Simulation summary

At the r2SCAN+rVV10 level, SnSrBa2O (Imma) shows a volume per atom of 31 Å3/atom.

At the r2SCAN+rVV10 level, RhAgRb2Br6 (P-3m1) shows a volume per atom of 31 Å3/atom.

According to r2SCAN, Al3Ca2 (Fdd2) has a volume per atom of 24 Å3/atom.

According to r2SCAN, CmAuAl4Ge2 (R-3m) has a volume per atom of 20 Å3/atom.

At the r2SCAN level, Zn3Y2 (Fdd2) shows a volume per atom of 21 Å3/atom.

At the r2SCAN level, InTc2Hf3 (P4/mmm) shows a volume per atom of 19 Å3/atom.

According to r2SCAN, Cu2Ni2Co (P-3m1) has a volume per atom of 11 Å3/atom.

According to r2SCAN, ordered Zr0.5Ti0.5Si (Pmc21) has a volume per atom of 16 Å3/atom.

According to r2SCAN, Ni6Co2Ti (C2/m) has a volume per atom of 11 Å3/atom.

According to r2SCAN, ScNi2Pd (P4/mmm) has a volume per atom of 14 Å3/atom.

According to r2SCAN+U, LaNiF5 (C2/c) has a volume per atom of 16 Å3/atom.

At the r2SCAN level, EuPt2H6 (P4/mmm) shows a volume per atom of 11 Å3/atom.

At the r2SCAN level, Ir3Ta2Mg (P4/mmm) shows a volume per atom of 16 Å3/atom.

At the r2SCAN level, Li2Yb5O4(BO3)3 (P21/m) shows a volume per atom of 12 Å3/atom. Measurements on Li2Yb5O4(BO3)3 (P21/m) find a volume of 11.65 Å³/atom (diffraction).

According to r2SCAN, Pt8PdCa3 (R3m) has a volume per atom of 18 Å3/atom.

At the r2SCAN+rVV10 level, UCdBr6 (C2/m) shows a volume per atom of 34 Å3/atom.

According to r2SCAN, AlZnB (P3m1) has a volume per atom of 12 Å3/atom.

At the r2SCAN level, MnSb3 (Pnma) shows a volume per atom of 28 Å3/atom.

According to r2SCAN, stannite SnCoCu2S4 has a volume per atom of 19 Å3/atom. Experimentally, SnCoCu2S4 (I-42m) has a volume of 19.63 Å³/atom (diffraction).

At the r2SCAN level, MnNb2Si2 (P4/mbm) shows a volume per atom of 15 Å3/atom.

At the r2SCAN level, ordered SrMg0.5Zn1.5Ag2 (P-4m2) shows a volume per atom of 22 Å3/atom.

According to r2SCAN, Ti3Ta2MoB4 (Amm2) has a volume per atom of 12 Å3/atom.

At the r2SCAN+rVV10 level, Tl3Sn2TaS6 (C2/m) shows a volume per atom of 25 Å3/atom.

According to r2SCAN, ordered CuBSe0.5S1.5 (C2) has a volume per atom of 15 Å3/atom.